{"compound": "GeZrO4", "space_group": "Cmmm, orthorhombic", "method": "MACE-MPA-0 (machine-learned potential)", "remark": "without LO-TO splitting", "top zone-centre optical mode [cm⁻¹]": 742, "experiment": "GeZrO4 (I41/a): highest zone-centre phonon = 802 cm⁻¹ (powder, Raman spectroscopy)"}